Calculated properties

At the PET-OMat-S+D3(BJ) (machine-learned potential) level, ScInS3 in P21/m (+0.75% uniaxial strain along [010]) shows a lowest ω_opt(Γ) (< 0 if imaginary) of 29.99 cm⁻¹.
According to PET-MAD-S 1.6 (machine-learned potential), TaPdGe in P63mc, hexagonal has a Voigt–Reuss–Hill shear modulus of 38.11 GPa, a polycrystalline Young's modulus (Hill) of 106.2 GPa, an elastic stiffness coefficient c11 of 234.3 GPa, an elastic stiffness coefficient c12 of 155.2 GPa, an elastic stiffness coefficient c13 of 143.9 GPa and an elastic stiffness coefficient c33 of 169.2 GPa.
According to PET-OMat-S (machine-learned potential), PdWP2 in P63/mmc, hexagonal has an elastic stiffness coefficient c44 of 77.72 GPa, a Poisson's ratio (Hill) of 0.334, an isotropic aggregate VP of 5.120 km s⁻¹, a transverse wave speed cT in a polycrystalline solid of 2.556 km s⁻¹ and an elastic-constant Debye temperature TD of 343.2 K.
At the PBEsol level, LiAgSe in Cmme shows a calculated VBM–CBM gap of 1.56 eV.
At the rMS-RPBEl level, D022 TiAl3 in I4/mmm, tetragonal shows an average DOS within approximately ±0.2 eV of the Fermi level of 0.436 states/eV per atom and an average Fermi velocity of 4.732 10⁵ m/s.
When BeSO4 (I-4) is measured, the volume is 11.59 Å³/atom (diffraction). At the PET-MAD-S 1.6 (machine-learned potential) level, BeSO4 in I-4 shows an average volume per atom of 11.6 Å3/atom.
At the PBEsol level, GaAl2P2Sb in I-4m2, tetragonal (pressurized to 2 GPa) shows a lowest ω_opt(Γ) (< 0 if imaginary) of 67.03 cm⁻¹, a direction-averaged lattice contribution to the thermal conductivity at 300 K of 21.83 W/m-K, a 300 K lattice thermal conductivity (LTC) transverse to the c axis of 25.48 W/m-K and a κl,avg (300 K, no isotope scattering) of 22.32 W/m-K.
At the PET-OMat-S (machine-learned potential) level, BaPt4Mg in F-43m shows a Voigt–Reuss–Hill shear modulus of 15.56 GPa, a polycrystalline Young's modulus (Hill) of 44.76 GPa, an elastic stiffness coefficient c11 of 159.5 GPa, an elastic stiffness coefficient c12 of 100.9 GPa, an elastic stiffness coefficient c44 of 9.90 GPa and a Poisson's ratio (Hill) of 0.438.